Simulation summary

HfPdSi (space group Pnma, no. 62) by PBEsol -> average volume per atom 15.7 Å3/atom [measured: volume 16.05 Å³/atom (diffraction)]
LaYAl2O6 (space group R32, no. 155), +1% isotropic strain within the (0001) plane by PBE -> cell parameter a 5.416 angstrom, unit cell dimension c 12.94 angstrom, crystallographic density Dx 5.725 g/cm^3, average distance from each atom to its closest neighbor 2.015 angstrom, minimum first-shell coordination distance d_min of La 2.417 angstrom, maximum first-shell bond length around lanthanum 2.417 angstrom
ScZn3B (space group Pm-3m, no. 221) by r2SCAN -> D(E) averaged from about 0.2 eV below to about 0.2 eV above EF 0.593 states/eV per atom
fluorite-type cobalt disilicide, -0.75% isotropic strain within the (001) plane by PET-OMAD-S (machine-learned potential) (remark: without LO-TO splitting) -> highest Γ-point phonon frequency 345 cm⁻¹
BaPbZr2O6 (space group Amm2, no. 38) by GLLB-SC -> electron band mass 0.86 m₀
Na2Cr3SbO8 (space group R-3m, no. 166) by r2SCAN -> maximum spin magnetic moment on a single atom 2.930 μB
ordered ZnGe0.25Si0.75As2 (space group P-4, no. 81) by PBE -> E_form -0.19 eV per atom
Mo3CrCN3 (space group Pm, no. 6), under 1.5 GPa pressure by PBEsol -> average volume per atom 9.4 Å3/atom